Calculated properties

Compound & Symmetry & System & Method & Remark & Result & expt. \\
\hline
SrSc$_{2}$TiO$_{6}$ & P$\bar{3}$m1 & at the lattice parameters of SrSc$_{2}$HfO$_{6}$ & HSE06 & - & calculated lowest direct bandgap 3.387 eV & - \\
Nb$_{4}$Te$_{5}$S$_{3}$ & Cm & - & PET-MAD-S 1.6 (machine-learned potential) & doubtful: it includes the strain energy of another functional's geometry & alloy formation enthalpy from the P$\bar{3}$m1 parent compounds NbTe$_{2}$ and NbS$_{2}$ 4.690 meV per atom & - \\
CaCu & Pm$\bar{3}$m & - & PBEsol & - & average DOS within approximately ±0.2 eV of the Fermi level 0.734 states/eV per atom; mean carrier speed at the Fermi energy 6.126 10⁵ m/s; ħω_p (directional average) 6.430 eV; product of resistivity and electron mean free path, averaged over directions 8.603 10⁻¹⁶ Ω m² & - \\
Cd$_{2}$SeTe & I$\bar{4}$2d & P = 1.5 GPa & RS-DDH & - & calculated band-gap energy 1.51 eV & - \\
As$_{2}$S$_{2}$Se & R3m & - & r²SCAN+rVV10 & - & calculated lowest direct bandgap 0.867 eV & - \\
TlCdAsCl6 & P312 & - & r²SCAN & - & electron band mass 1.46 m₀ & - \\
CdHgSe$_{2}$ & Cm & biaxial ε$_{∥}$ = -1.5%, (001) plane & r²SCAN & - & unit cell dimension a 15.85 Å; lattice parameter b 4.295 Å; c 7.604 Å; volumetric mass density 6.771 g/cc; mean NN distance 2.651 Å; shortest bond length from Cd to its first coordination sphere 2.644 Å & - \\
Na$_{2}$MgI$_{4}$ & I4/mmm & - & BLYP & - & volume per atom 42.2 Å³ per atom & - \\
Li$_{2}$TlSbO$_{4}$ & I$\bar{4}$2m & - & r²SCAN & - & volume per atom 14.3 Å³ per atom & - \\
ScIrSi$_{3}$ & I4mm & - & PBEsol & - & lowest q = 0 optical phonon frequency ν$_{opt}$ (minus sign if imaginary) 96.66 cm^-1 & - \\
Rb$_{2}$VF$_{4}$ & I4/mmm & (001) plane strained biaxially by +1%, remaining dimensions unchanged & WC & - & largest atomic spin magnetic moment 2.686 μ_B & - \\
AcLaTl$_{2}$Se$_{2}$S$_{2}$ & P2/m & - & PBEsol & - & volume per atom 30.5 Å³ per atom & - \\
MgSbAs & I2$_{1}$2$_{1}$2$_{1}$ & - & rMS-RPBEl & - & directional harmonic mean hole mass ⟨1/m$_{h}$*⟩⁻¹ 0.299 m₀; alloy formation enthalpy from the I4122 parent compounds MgAs$_{2}$ and MgSb$_{2}$ 4.091 meV per atom & - \\
La$_{4}$CuIn$_{3}$ & Pmm2 & -1% axial strain in the [010] direction & PBEsol & - & average DOS within approximately ±0.2 eV of the Fermi level 1.077 states/eV per atom; E$_{strained}$ − E$_{unstrained}$ 0.245 meV per atom; axial stress under uniaxial loading (tensile positive) -0.242 GPa & - \\
Hf$_{2}$N$_{2}$O & I4/mmm & - & r²SCAN & - & enthalpy of formation -2.54 eV/atom & - \\
CaMgAsCl & R$\bar{3}$m & P = 6 GPa & rVV10 & - & volume per atom 22.0 Å³ per atom & - \\
wolframite-type MgMoO$_{4}$ & P2/c & biaxial ε$_{∥}$ = -3.6%, (001) plane & WC & - & calculated lowest direct bandgap 2.586 eV & unstrained MgMoO4 (C2/m): band gap 4.97 eV (single crystal, optical absorption edge) \\
KCa2Cd2As3 & R-3m & - & SevenNet-l3i5 (machine-learned potential) & - & shear modulus (VRH average) 16.48 GPa; E$_{VRH}$ 41.10 GPa; elastic stiffness constant C$_{11}$ 67.21 GPa; elastic stiffness constant C$_{12}$ 24.03 GPa; elastic stiffness constant C$_{13}$ 11.95 GPa; elastic stiffness constant C$_{33}$ 33.06 GPa & - \\
AgCuIn2S2Te2 & C2 & - & LDA & - & enthalpy of formation -0.34 eV/atom & - \\
orthorhombic MgSiN2 & Pna21 & - & PBEsol & - & average high-frequency dielectric constant 4.418; static refractive index n(0) averaged over directions 2.102 & - \\
BaIrCl$_{6}$ & R$\bar{3}$m & - & PBEsol & - & average DOS within approximately ±0.2 eV of the Fermi level 0.758 states/eV per atom; spin polarisation of the electronic states near the Fermi level -30.25 %; shear modulus (VRH average) 11.30 GPa; E$_{VRH}$ 29.72 GPa; elastic stiffness constant C$_{11}$ 29.38 GPa; elastic stiffness constant C$_{12}$ 17.33 GPa & - \\
Ni$_{3}$Se$_{5}$O & R3 & - & optB88-vdW & doubtful: it includes the strain energy of another functional's geometry & enthalpy of formation -0.34 eV/atom & - \\
LuSc$_{3}$S$_{4}$F$_{4}$ & I4mm & biaxial ε$_{∥}$ = +0.75%, (110) plane & PBEsol & doubtful & static k value 21.7 & - \\
Rb$_{4}$KH$_{5}$ & R$\bar{3}$m & - & PBEsol & without LO-TO splitting & highest Γ-point phonon frequency 738 cm^-1 & - \\